Calculated properties

Calculations on Cl on the S site (ClS) (site 3 of 4) in W2NbS4Se2 [Cm, #8] (with 8.33% chlorine) with PBE+D3(BJ) yield a density of states within about 0.4 eV of the Fermi level of 0.228 states/eV per atom. With SevenNet-0 (machine-learned potential), we obtain for In2GaAl3N6 [P31m] a formation energy of -0.72 eV/atom. With r²SCAN, we obtain for the (100) surface of Pd2GaSb [Pmn21] (3.7 Å film) a work function of 4.53 eV. Calculations on the (11-20) surface plane of GaAl4PAs4 [R3m, #160] (film 6.0 angstroms in thickness) with PBEsol0 yield an electron affinity of 4.59 eV. Calculations on tetragonal perovskite PbTiO3 with r²SCAN yield a mean electronic relative permittivity of 5.942 and a long-wavelength refractive index (mean over directions) of 2.438. Experimentally, PbTiO3 (P4mm) has an electronic permittivity of 7 (300 K) and a refractive index of 2.668 (ceramic, at 633 nm, 300 K, ellipsometry). Calculations on the (11-20) surface of NaYF4 [R-3m] (7.9 Å film) with SCAN yield a calculated smallest direct gap of 6.966 eV. With PW91, we obtain for the (001) surface plane of FeNi4 [Immm, #71] (film 6.1 angstroms in thickness) (remark: doubtful: it includes the strain energy of another functional's geometry) a surface energy of 2.30 J/m2. Calculations on an ultrathin sheet of HfPt3S3Te4Se with WC yield a work function of 4.57 eV. Calculations on the (0001) surface plane of Hf3Sb [P6_3/mmc, #194] (film 10.3 angstroms in thickness) with PBE yield a mean distance to the nearest neighbour of 3.025 Å, a distance between the film's outermost nuclei of 8.214 Å and a shortest distance between two atoms of 2.991 Å. Calculations on Pd2PtCo3O6 [C2/m, #12] with PBEsol yield a mean distance from Pd to its 2 nearest neighbours of 1.989 Å and a mean distance from Pt to its 2 nearest neighbours of 1.977 Å. With PBE, we obtain for an ultrathin sheet of Bi3SbTe6 a lattice constant a of 4.388 Å, a lattice constant b of 7.607 Å and a height between the outermost atoms of 7.552 Å. With PBE+D3(BJ), we obtain for an ultrathin sheet of W4S7Te [Cm, #8] (2L) a cleavage energy of 0.58 J/m2. Calculations on YInScAlN4 [P2/m, #10] with GW (G0W0 from PBEsol) yield a calculated band gap of 2.45 eV. With PET-MAD-S 1.6 (machine-learned potential), we obtain for fluorite CdF2 a volume of 13.0 Å³/atom. Experiment gives CdF2 (Fm-3m) a volume of 13.03 Å³/atom (diffraction). Calculations on the (110) surface plane of CoNiSnSi [P4mm, #99] (film 6.8 angstroms in thickness) with LDA yield a surface energy of 1.05 J/m2. With r²SCAN, we obtain for BeAlGaO4 [P21/m] a volume of 10.8 Å³/atom.